First-principles data

When a Cl dopant on a Se site in monoclinic Te5Se in C2, no. 5 (1 in 6) is calculated with r2SCAN, the calculated widest gap near the Fermi level is 0.271 eV and the calculated gap between filled and empty levels is 0.000 eV.
We ran HSE06@PBE on trigonal WMoS2Se2 in P3m1, no. 156 and found that its calculated widest gap near the Fermi level is 1.148 eV and its calculated gap between filled and empty levels is 1.148 eV. Measurements on WMoS2Se2 (alloy, P63/mmc) find an optical gap of 1.74 eV (nanostructure, UV-Vis absorbance).
We ran HSE06 on an I dopant on a Se site (site 5 of 7) in monoclinic Al8Se7S in Pm, no. 6 (1 in 14) (remark: doubtful: the moment doesn't fit the electron count, so bands are partly filled on this k-mesh) and found that its calculated widest gap near the Fermi level is 0.931 eV, its calculated gap between filled and empty levels is 0.000 eV, its net spin moment of the cell is 0.500 μB and its largest spin moment on one atom is 0.025 μB.
When a neutral Hf interstitial in tetragonal Pb2HfTiO6 in P4mm, no. 99 (30-atom cell) is calculated with PBE (remark: doubtful), the calculated widest gap near the Fermi level is 0.348 eV.
When a neutral missing O atom (next to 2 Mg and 2 Zn) in orthorhombic MgZn3O4 in Amm2, no. 38 (32-atom cell) is calculated with PBE0@PBE, the calculated widest gap near the Fermi level is 3.154 eV and the calculated gap between filled and empty levels is 3.154 eV. Measurements on MgZn3O4 (alloy, P63mc) find a band gap of 3.83 eV (film, optical absorption).
When rhombohedral MgPbO3 in R3c, no. 161 is calculated with HSE06, the calculated widest gap near the Fermi level is 3.202 eV and the calculated gap between filled and empty levels is 2.059 eV.
We ran LDA on InGaAl2O6 in R3 and found that its calculated widest gap near the Fermi level is 3.139 eV and its calculated gap between filled and empty levels is 3.139 eV.
When Suzuki-type Li6MgCl8 is calculated with PBEsol, the calculated widest gap near the Fermi level is 6.017 eV and the calculated gap between filled and empty levels is 6.017 eV.
When a Mn dopant on a Co site in P2-NaCoO2 (1 in 8) is calculated with PBE, the calculated widest gap near the Fermi level is 0.556 eV and the calculated gap between filled and empty levels is 0.000 eV.
We ran r²SCAN+rVV10 on trigonal MgZnO2 in P3m1, no. 156 and found that its calculated widest gap near the Fermi level is 2.962 eV and its calculated gap between filled and empty levels is 2.962 eV. Measurements on Mg0.5Zn0.5O (alloy) find a band gap of 4.5 eV (film, metastable solid solution).
We ran mBJ on a Mg dopant on an Ag site in tetragonal Ag2O in P4_2/nnm, no. 134 (under -0.8% of biaxial strain in the (001) plane, 1 in 16) and found that its calculated widest gap near the Fermi level is 0.534 eV and its calculated gap between filled and empty levels is 0.000 eV. Experimentally, undoped Ag2O (Pn-3m) has a band gap of 1.2 eV (approximate value).
When Y3Sc5N8 in Cmm2 is calculated with SCAN, the calculated widest gap near the Fermi level is 0.432 eV and the calculated gap between filled and empty levels is 0.432 eV.